2H-MoS2 [P63/mmc]
functional: HSE06
calculated min. direct gap: 2.12 eV

lithium magnesium hafnium oxide (Li6MgHfO6) [R3]
functional: HSE06
calculated min. direct gap: 6.85 eV
calculated band gap including spin-orbit coupling: 6.83 eV

K2NiWO10P2 [P41212]
functional: r2SCAN+U
calculated min. direct gap: 3.59 eV

AlBeMgAgSe4 [I-4]
functional: HSE06
calculated min. direct gap: 3.18 eV

Yb5Te4S [R-3m]
functional: HSE06
calculated min. direct gap: 1.25 eV

potassium copper chloride (K2CuCl3) [Pnma]
functional: HSE06
calculated min. direct gap: 4.07 eV

NaNbB2O6 [Cmc21]
functional: r²SCAN
calculated min. direct gap: 4.54 eV

magnesium zinc oxide (MgZn3O4) [P-4m2]
functional: HSE06
calculated min. direct gap: 2.93 eV
ρ: 4.96 g cm⁻³
energy relative to the most stable decomposition products: 36 meV/atom
experimental value: Mg0.25Zn0.75O (alloy, wurtzite, P63mc): band gap = 3.8 eV (film, 300 K, optical absorption)

CuBe2GaTe4 [Pc]
functional: HSE06+D3
calculated min. direct gap: 1.94 eV
calculated band gap including spin-orbit coupling: 1.34 eV
ρ: 5.83 g cm⁻³
energy relative to the most stable decomposition products: 15 meV/atom

Al2Na2Si2Te2Se5S [P1]
functional: HSE06
calculated min. direct gap: 2.66 eV
calculated band gap including spin-orbit coupling: 2.66 eV

LuHO [F-43m]
functional: HSE06
calculated min. direct gap: 5.61 eV
calculated band gap including spin-orbit coupling: 5.03 eV

CaCdF4 [P-3m1]
functional: HSE06
calculated min. direct gap: 6.19 eV
calculated band gap including spin-orbit coupling: 5.76 eV

CuLiNaRbTe2 [P-4m2]
functional: HSE06+D3
calculated min. direct gap: 2.22 eV
calculated band gap including spin-orbit coupling: 1.94 eV
ρ: 4.86 g cm⁻³
energy relative to the most stable decomposition products: 23 meV/atom

lithium aluminum carbide (LiAlC) [F-43m]
functional: PBE0
calculated min. direct gap: 5.13 eV
ρ: 2.63 g cm⁻³
energy relative to the most stable decomposition products: 26 meV/atom

CdMgSi2As4 [I-4]
functional: HSE06
calculated min. direct gap: 1.87 eV

TlSnSbO6 [P312]
functional: r²SCAN
calculated min. direct gap: 1.03 eV

stillwellite-type BaBAsO5
functional: HSE06
calculated min. direct gap: 5.88 eV
ρ: 4.56 g cm⁻³
energy relative to the most stable decomposition products: -24 meV/atom

RaHfTe3 [Pnma]
functional: HSE06
calculated min. direct gap: 0.85 eV

Lu2Sn2O7 [Fd-3m]
functional: HSE06
calculated min. direct gap: 4.40 eV

Li-Hf-Pt-Ga compound LiHfPtGa [F-43m]
functional: HSE06
calculated min. direct gap: 2.61 eV
calculated band gap including spin-orbit coupling: 1.82 eV

Na2Si7As6 [C2/m]
functional: HSE06
calculated min. direct gap: 1.20 eV

barium thulium oxide (BaTm2O4) [Pnma]
functional: HSE06
remark: 4f levels left out
calculated min. direct gap: 4.81 eV
calculated band gap including spin-orbit coupling: 4.79 eV

aluminum antimonide (AlSb) [Pm-3n]
functional: HSE06
calculated min. direct gap: 1.40 eV
calculated band gap including spin-orbit coupling: 1.14 eV
experimental value: AlSb (phase not stated): band gap = 1.6 eV (indirect, approximate absorption edge, optical absorption); AlSb (zincblende, F-43m): smallest direct gap = 2.3 eV (295 K, critical point E0, electroreflectance)

alpha′-Ga2S3 [Cc]
functional: HSEsol
calculated min. direct gap: 2.95 eV
ρ: 3.67 g cm⁻³
energy relative to the most stable decomposition products: -30 meV/atom
experimental value: band gap = 2.8 eV, density = 3.7 g/cm³ (monoclinic, 298 K)

cesium silver protactinium telluride (Cs2AgPaTe4) [Fddd]
functional: r²SCAN
calculated min. direct gap: 1.30 eV

lead zinc oxide (PbZn2O4) [P4122]
functional: HSE06
calculated min. direct gap: 1.95 eV
calculated band gap including spin-orbit coupling: 1.96 eV

Zr3HfLiNaN6 [P3112]
functional: r²SCAN
calculated min. direct gap: 1.34 eV

K3Al3Sb4 [Pnna]
functional: HSE06
calculated min. direct gap: 1.49 eV
calculated band gap including spin-orbit coupling: 1.33 eV

Al6Mg4O12Te [I-43m]
functional: HSE06
calculated min. direct gap: 4.52 eV

zinc zirconium titanium nitride (Zn2ZrTiN4) [Pc]
functional: HSEsol
calculated min. direct gap: 2.82 eV
calculated band gap including spin-orbit coupling: 2.66 eV
ρ: 6.05 g cm⁻³
energy relative to the most stable decomposition products: 24 meV/atom

Y2Ca3SiS4 [C2/m]
functional: HSE06
calculated min. direct gap: 0.74 eV
calculated band gap including spin-orbit coupling: 0.67 eV

sodium copper oxide (Na3CuO2) [Ibam]
functional: r²SCAN
calculated min. direct gap: 1.67 eV